DFT results

Na6LiAl3Ge2O12 [Pc]
functional: HSE
calculated band gap: 4.49 eV

tetragonal Ag2 Al6 Au2 Co3 Cu6 [I4/mmm]
functional: r²SCAN
bulk modulus: 149 GPa

tetragonal La2 Mo1 O6 [I-42m]
functional: HSE
calculated band gap: 5.18 eV
experiment: band gap = 3.65 eV (powder, absorption edge from reflection spectrum)

Nb2WB2 [P4/mbm]
functional: GGA-PBEsol
energy of formation: -0.68 eV/atom

trigonal Al1 Se4 Si1 Y2 [P-3m1]
functional: HSE
calculated least direct gap: 1.72 eV
density: 4.00 g/cm³

orthorhombic As2 Cd1 Sr1 [Pnma], elements: metals
functional: r2SCAN+rVV10
energy of the cheapest swap of two unlike atoms: 1.97 eV

Ni2(Se2O7)(SeO4) [Amm2]
functional: r2SCAN+U+rVV10
shear modulus: 24 GPa
Young's modulus: 63 GPa

tetragonal Ga2 Li4 Mg1 O8 Sn1 [P43]
functional: r²SCAN
shear modulus: 81 GPa
Young's modulus: 202 GPa

hexagonal Au3 C3 Cu2 Ti4 [P63/mmc]
functional: r²SCAN
density: 9.93 g/cm³
energy above competing phases: 50 meV/atom
cohesive energy: 5.53 eV/atom
states at Fermi level: 0.32 per eV per atom

hcp cobalt, (10-10) face
functional: r²SCAN
work function: 4.74 eV
experiment: Co (P63/mmc): work function = 5 eV (UPS)

rhombohedral Pt4 Si7 [R-3m]
functional: r²SCAN
mean surface energy of the equilibrium shape: 1.00 J/m²
flatness of the equilibrium shape: 1.07
elongation of the equilibrium shape: 1
formation energy of a 5 nm particle: -0.342 eV per atom

orthorhombic Al1 As2 Ba1 Li1 [Fddd]
functional: r²SCAN
energy above competing phases: -62 meV/atom

monoclinic Cu1 Ga1 S4 Sr1 Zn1 [Cc]
functional: r²SCAN
density: 4.04 g/cm³
energy above competing phases: 47 meV/atom
cohesive energy: 3.90 eV/atom

orthorhombic Hf1 Lu1 N4 Ta1 [Cmc21], (001) face
functional: r²SCAN
surface energy: 1.72 J/m2

orthorhombic Bi2 O8 Sb2 Si1 [Pcca]
functional: r²SCAN
density: 6.79 g/cm³
energy above competing phases: 56 meV/atom
cohesive energy: 4.57 eV/atom

orthorhombic As2 Hf1 O12 Sc2 Si1 [Imma]
functional: r²SCAN
net moment: 0.00 μB/atom